DFT results

1. Ag5CuSn2 (space group Pmm2, no. 25), +2.4% axial strain along [100] at fixed cross-section: WC density of states within about 0.2 eV of the Fermi level 0.279 states/eV per atom
2. AgBiSbI (space group R3m): PBE+D3(BJ) (remark: without LO-TO splitting) highest zone-center phonon 151 cm-1
3. Rb2LiSbI6 (space group Fm-3m): r2SCAN volume 42.5 Å³/atom
4. Mn2SeTe (space group R-3m, no. 166), in the Mn2STe lattice: PBEsol mean Fermi velocity 2.121 10⁵ m/s, largest spin moment on one atom 3.689 μB
5. SnMoSe4 (space group P-6m2, no. 187), in the SnMoS4 lattice: rev-vdW-DF2 density of states within about 0.2 eV of the Fermi level 0.396 states/eV per atom
6. Pt2GeSi (space group Pmc2_1, no. 26): LDA formation energy -0.61 eV/atom
7. BaAu5 (space group P6/mmm, no. 191): r2SCAN volume 22.3 Å³/atom [experiment: volume = 21.23 Å³/atom (diffraction)]
8. BiAsSe2Te, ultrathin sheet: PBEsol theoretical band gap 0.64 eV
9. B1 AlN: LDA (remark: doubtful: it includes the strain energy of another functional's geometry) formation energy -1.68 eV/atom [experiment: AlN (P63mc): formation enthalpy = -76.47 kcal/mol (single crystal, 298.15 K, direct nitridation calorimetry)]
10. Ta2NbSi6 (space group C222), +1.6% biaxial strain in the (100) plane: PET-OMat-S (machine-learned potential) energy relative to the unstrained cell 9.488 meV/atom, mean in-plane stress, positive in tension 6.239 GPa
11. alpha-CsPbI3 (space group Pm-3m): PBE electron effective mass 0.18 m_e
12. Ti3Mo3C2N4 (space group P3m1, no. 156): LDA volume 9.7 Å³/atom
13. Ti2SiGeN4O2 (space group P1, no. 1), ε_biax = +1% in the (001) plane, all other strains zero: PBEsol energy relative to the unstrained cell 1.566 meV/atom, mean in-plane stress, positive in tension 2.221 GPa
14. SrAl2Si2 (space group P-3m1), +1.5% biaxial strain in the (0001) plane: PBE volume 23.3 Å³/atom
15. Ge2SSe, ultrathin sheet, uniaxial strain of +0.5% in the sheet plane, transverse to the shortest primitive vector: CHGNet 0.3.0 (machine-learned potential) (remark: doubtful: it relaxed to a cell whose proportions differ from the given one's by over 8%) energy relative to the unstrained cell 0.041 meV/atom, uniaxial stress, positive in tension 0.038 N/m
16. rock-salt CsBr, P = 1 GPa: PBE (remark: without LO-TO splitting) highest zone-center phonon 78 cm-1 [experiment: CsBr (Pm-3m) at ambient pressure: highest zone-centre phonon = 76.39 cm⁻¹ (measured phonon dispersion)]
17. TiNbRu4Al2 (space group Pmm2, no. 25): PET-OMat-S (machine-learned potential) (remark: without LO-TO splitting) highest zone-center phonon 354 cm-1
18. CdTe: r2SCAN formation energy -0.56 eV/atom [experiment: formation enthalpy = -24.3 kcal/mol (sphalerite)]
19. RbAg4In6 (space group P-6m2, no. 187), P = 8 GPa: PBEsol density of states within about 0.4 eV of the Fermi level 0.295 states/eV per atom
20. AgCu5I6 (space group Pm, no. 6), uniaxially strained by -0.75% along [010]: GFN1-xTB (tight binding) electron effective mass 0.19 m_e
21. Pb2HfSnO6 (space group P4/mmm, no. 123): SevenNet-l3i5 (machine-learned potential) (remark: without LO-TO splitting) highest zone-center phonon 718 cm-1
22. CdZn4S5 (space group R3m, no. 160): PET-MAD-S 1.6 (machine-learned potential) formation energy -0.96 eV/atom
23. Ruddlesden–Popper Sr3Ti2O7 (space group I4/mmm, no. 139): r2SCAN electron effective mass 0.65 m_e
24. Ta6Mo (space group C2/m, no. 12): PBEsol shortest distance from Mo to its first shell of neighbours 2.748 Å, longest distance from Mo to its first shell of neighbours 2.781 Å